Computed values

Q: What does DFT-PBEsol give for the (0001) face of hexagonal close-packed lithium metal (10.0 Å film)?
A: The electronic density of states near the Fermi level (within about 0.2 eV) is 0.518 states/eV per atom.

Task: estimate the DFT-PBE result for the (0001) surface of Pd3Zn in P63/mmc (6.8 Å film).
Answer: electronic density of states near the Fermi level (within about 0.2 eV) 1.124 states/eV per atom

Task: estimate the DFT-PBE result for the (001) surface of CoNiSi2 in P21 (4.5 Å film).
Answer: electronic density of states near the Fermi level (within about 0.2 eV) 0.566 states/eV per atom

Q: What does DFT-PBE give for the (111) face of tungsten (7.4 Å film)?
A: The electronic density of states near the Fermi level (within about 0.2 eV) is 0.952 states/eV per atom.

Task: estimate the DFT-r2SCAN result for the (110) face of TaTiAl8 in P2/m (10.2 Å film).
Answer: electronic density of states near the Fermi level (within about 0.2 eV) 0.616 states/eV per atom

Task: estimate the DFT-PBEsol result for the (100) surface of Si3C2Ge in I-4m2 (8.1 Å film).
Answer: electronic density of states near the Fermi level (within about 0.2 eV) 0.189 states/eV per atom

Q: What does DFT-PBEsol give for the (0001) surface of TaGeSi in P3212 (13.3 Å film)?
A: The electronic density of states near the Fermi level (within about 0.2 eV) is 0.625 states/eV per atom.

Task: estimate the rVV10 result for titanium(III) oxychloride in Pmmn.
Answer: electronic density of states near the Fermi level (within about 0.2 eV) 0.572 states/eV per atom

Task: estimate the DFT-PBEsol result for the (11-20) face of sudburyite (palladium antimonide) in P63/mmc (12.3 Å film).
Answer: electronic density of states near the Fermi level (within about 0.2 eV) 0.488 states/eV per atom

Q: What does DFT-PBE give for the (001) surface of NbPt2 in Immm (8.5 Å film)?
A: The electronic density of states near the Fermi level (within about 0.2 eV) is 1.139 states/eV per atom.

Q: What does RPBE give for the (0001) face of C40 vanadium disilicide in P6222 (10.6 Å film)?
A: The electronic density of states near the Fermi level (within about 0.2 eV) is 0.556 states/eV per atom, the electron spin polarization in an energy window around E_F is -8.65 % and the maximum local spin moment is 1.169 μ_B.

Q: What does DFT-PBE give for the (010) surface of Nb2W3 in Fmmm (9.1 Å film)?
A: The electronic density of states near the Fermi level (within about 0.2 eV) is 0.797 states/eV per atom.

Task: estimate the DFT-PBEsol result for LiMg7 in P-6m2.
Answer: electronic density of states near the Fermi level (within about 0.2 eV) 0.368 states/eV per atom

Q: What does PBE+rVV10L give for an atomically thin sheet of WVS4 in C2/m (4 layers)?
A: The electronic density of states near the Fermi level (within about 0.2 eV) is 0.493 states/eV per atom.

Q: What does DFT-PBEsol give for the (001) face of Ta4InTe4Se4 in F-43m (11.2 Å film)?
A: The electronic density of states near the Fermi level (within about 0.2 eV) is 0.385 states/eV per atom.

Q: What does r2SCAN+rVV10 give for the (100) face of titanium monosilicide in Cmmm (9.0 Å film)?
A: The electronic density of states near the Fermi level (within about 0.2 eV) is 0.738 states/eV per atom.

Q: What does vdW-DF-cx give for fcc cobalt?
A: The electronic density of states near the Fermi level (within about 0.2 eV) is 1.156 states/eV per atom, the average band velocity magnitude at E_F is 3.713 10⁵ m/s, the electron spin polarization in an energy window around E_F is -72.27 % and the maximum local spin moment is 1.580 μ_B.
Experimentally, Co (cubic close-packed (fcc), nanocrystalline, Fm-3m) has an ordered moment of 1.8 μB (film, 21.6 nm, for Co, 300 K, SQUID magnetometry).

Q: What does DFT-PBE give for an atomically thin sheet of HfNb3S8 in P-3m1 (1 layer)?
A: The electronic density of states near the Fermi level (within about 0.2 eV) is 0.419 states/eV per atom.

Task: estimate the DFT-PBEsol result for the (111) face of trinickel silicide in Pm-3m (10.1 Å film).
Answer: electronic density of states near the Fermi level (within about 0.2 eV) 0.961 states/eV per atom

Q: What does DFT-PBEsol give for the (101) face of φ-AgIn2 (8.9 Å film) (remark: doubtful)?
A: The electronic density of states near the Fermi level (within about 0.2 eV) is 0.389 states/eV per atom.

Task: estimate the DFT-PBE result for TaNbAsP in Imm2.
Answer: electronic density of states near the Fermi level (within about 0.2 eV) 0.170 states/eV per atom and average band velocity magnitude at E_F 3.362 10⁵ m/s

Q: What does DFT-PBEsol give for the (010) face of HfTiNbN3 in Imm2 (6.5 Å film)?
A: The electronic density of states near the Fermi level (within about 0.2 eV) is 0.344 states/eV per atom.

Task: estimate the PW91 result for a (010) film of WMoSi4 (about 8 Å thick ({001} on the underlying tetragonal axes), with Ge for the outermost Si) (remark: doubtful).
Answer: electronic density of states near the Fermi level (within about 0.2 eV) 0.570 states/eV per atom

Task: estimate the DFT-PBEsol result for the (11-20) face of Nb2CN in P3m1 (4.9 Å film).
Answer: electronic density of states near the Fermi level (within about 0.2 eV) 0.362 states/eV per atom